HSEsol predicts that the (10-10) surface of cadmium gallium hafnium oxide CdGa2HfO6 (space group No. 164) (8.9 Å film) has a calculated minimum vertical band gap of 2.802 eV.
r2SCAN gives a neutral O vacancy (4-fold site) in CaFeGaO4 (space group Cmcm) (28-atom cell, from the pure elements) an E_form of 5.00 eV.
HSE06+D3(BJ) gives a neutral zirconium self-interstitial (Zr(i)) in zirconium tantalum tin selenide ZrTaSn2Se8 (space group No. 10) (36-atom cell, from the pure elements) (remark: doubtful: it includes the strain energy of another functional's geometry) an E_form of -2.66 eV.
r2SCAN predicts that Ni3PdCu2Sn2 (space group Pn-3m) has a density of states within about 0.4 eV of the Fermi energy of 0.533 states/eV per atom.
r²SCAN+rVV10 predicts that a substitutional sulfur impurity at the phosphorus site (SP) (site 4 of 6) in In6AlP6As (space group No. 1) (1 in 12) (remark: doubtful) has a ΔE_sub of 0.25 eV.
PBEsol predicts that the (100) surface of Ag2Zn2Sn (space group P4/mbm) (3.9 Å film) has a surface energy per unit area of 0.83 J/m2.
M06-HF gives Ag3TeSeS2F (space group No. 8) a median of the optical transition energies of 11.80 eV.
In experiments on CuC4NH3I (P-1), a = 4.311, b = 7.751, c = 9.098 Å (single crystal, 294 K, single-crystal X-ray diffraction, on the paper's own axes). HSE06+D3 gives CuC4NH3I (space group P-1) a lattice parameter a of 4.310 angstrom, a lattice parameter b of 7.719 angstrom, a unit-cell parameter c of 9.000 angstrom, a crystal density of 3.218 g/cm³, a mean nearest-neighbour distance of 1.385 angstrom and an average interlayer distance d of 6.812 angstrom.
PBEsol gives a neutral iron vacancy defect (VFe) in intermetallic Fe2Al3 (space group No. 139) (25-atom cell) a density of states within about 0.4 eV of the Fermi energy of 0.896 states/eV per atom, a net spin magnetization integrated over the cell of 0.001 μ_B and a max. atomic spin moment m_s of 0.000 μ_B.
r²SCAN+D3(BJ)-ATM gives SrZnSn2 (space group P21/m) a calculated electronic band gap of 0.00 eV.
PBEsol gives intermetallic Ti2MnFe (space group No. 123) (remark: without LO-TO splitting) a top zone-centre optical mode of 358 cm-1.
HSE06 gives the (100) surface of lithium radium silver arsenide LiRaAgAs2 (space group No. 119) (6.9 Å film) a work function Φ of 2.80 eV.
r2SCAN gives the (100) surface of strontium iridium arsenide SrIr2As2 (space group No. 139) (6.1 Å film) a density of states within about 0.2 eV of the Fermi energy of 0.493 states/eV per atom.
PET-OMat-S (machine-learned potential) predicts that the (311) surface of palladium silicide Pd2Si (space group No. 225) (11.9 Å film) has a surface energy per unit area of 1.40 J/m2.
SOGGA predicts that the (001) surface of Ir2PtGe4 (space group C2/m) (11.3 Å film) has a density of states within about 0.2 eV of the Fermi energy of 0.468 states/eV per atom.
r²SCAN+rVV10 predicts that Hf substituting for Ta in Ca2Ta2O7 (space group C2/m) (1 in 6) has a net spin magnetization integrated over the cell of 1 μ_B and a max. atomic spin moment m_s of 0.402 μ_B.